Calculated properties

crystal; space group; case; measured; functional; remark; result
Ni2GaSbO6; R3; (11-20) surface, ending in O over O and O, from the bulk band edges; -; HSE06; -; ionization potential 8.53 eV
L21 Ni₂CuSn; -; (100) slab, terminated by 2 Ni over CuSn and, on the other side, terminated by CuSn over 2 Ni; -; r2SCAN; -; "mean surface energy 1.90 J/m²; mean tensile surface stress averaged over directions 2.2 N/m"
beta-SnB₄O₇; -; (100) slab, terminated by half a layer of SnO over B, from the bulk band edges; -; r2SCAN; -; electron affinity 1.55 eV
ScOCl; Pmmn, orthorhombic; Sm incorporated on the Sc sublattice, optimal growth conditions for forming the defect; -; r²SCAN+rVV10 with HSE06 band edges; -; formation energy with Fermi level in mid gap 0.87 eV
Cu₂MgGeTe₄; I4̄2m, tetragonal; N incorporated on the Te sublattice, optimal growth conditions for forming the defect; -; r²SCAN+rVV10 with HSE06 band edges; -; formation energy with Fermi level in mid gap 2.42 eV
Ga7AlP8; F-43m; Mg on Al's site, in the growth that favours it most; -; r²SCAN with HSE06 band edges; -; formation energy with Fermi level in mid gap 0.48 eV
InS; P6̄m2, hexagonal; -; -; r²SCAN+rVV10; -; "layer thickness between outermost nuclei 5.15 Å; layer strain when freed -0.3 %; layer spacing in the crystal 8.12 Å; shortest contact between layers 3.73 Å"
CaB₄S₇; Pmn2₁, orthorhombic; Be incorporated on the B sublattice, 4b (0.25, 0.17, 0.39); -; HSE06; further charges may be stable; "transition level above valence band (+1/0) 0.29 eV; transition level below conduction band (+1/0) 3.49 eV; transition level above valence band (0/-1) 0.43 eV; transition level below conduction band (0/-1) 3.35 eV"
α-WO₃; P4/nmm, tetragonal; -; volume 13.83 Å³/atom (diffraction); r2SCAN; -; volume 13.9 Å³ per atom
MgSn₂F₆; P2₁/c, monoclinic; (001) slab, terminated by Sn over F, from the bulk band edges; -; HSE06; -; electron affinity 1.92 eV
SnSbSe₃; P2₁/m, monoclinic; (101̄) slab, terminated by Se over Sb, Se, Se, Sn and Se; -; r²SCAN+rVV10; -; tensile surface stress averaged over directions 0.3 N/m
MoFe₂B₄; Immm, orthorhombic; (011) slab, terminated by Mo over Fe and, on the other side, terminated by Fe over B; -; r2SCAN; -; "mean surface energy 3.00 J/m²; mean tensile surface stress averaged over directions -0.7 N/m"
alpha-quartz SiO₂; -; interstitial F atom, optimal growth conditions for forming the defect; -; r²SCAN with HSE06 band edges; -; "formation energy with Fermi level at valence band top (charge +1) 2.03 eV; formation energy with Fermi level at valence band top (charge 0) 3.30 eV; formation energy with Fermi level at valence band top (charge -1) 5.45 eV"
BaY2O4; Pnma; interstitial H; -; r²SCAN with HSE06 band edges; -; "transition level above valence band (+1/-1) 3.68 eV; transition level below conduction band (+1/-1) 1.16 eV"
h-BN; -; interstitial Si atom; -; r²SCAN+rVV10 with HSE06 band edges; -; "zero phonon line (electron capture at charge +1) 2.97 eV; relaxation energy (electron capture at charge +1) 1.45 eV; emission peak if radiative (electron capture at charge +1) 1.51 eV; emission width at 300 K (electron capture at charge +1) 0.75 eV"
ordered GaSb₀.₅P₀.₅; I4̄2d, tetragonal; (001) slab, terminated by half a layer of Ga over SbP, from the bulk band edges; -; HSE06; -; electron affinity 3.22 eV